Calculated properties

crystal	space group	case	experiment	functional	result
B2 AlNi	-	-	bulk modulus 166 GPa	DFT-LDA	incompressibility 187 GPa
zinc-blende SiGe	F-43m	-1.6% biaxial strain in the (001) plane	-	Tersoff (force field)	lowest zone-center optical phonon frequency (negative if imaginary) 447.7 cm-1
cassiterite (SnO2)	-	-	volume 11.91 Å³/atom (diffraction)	AM05	mean atomic volume 12.6 Å³ per atom
NbRuCN	R3m, no. 160	-	-	r2SCAN meta-GGA	formation enthalpy -0.40 eV atom⁻¹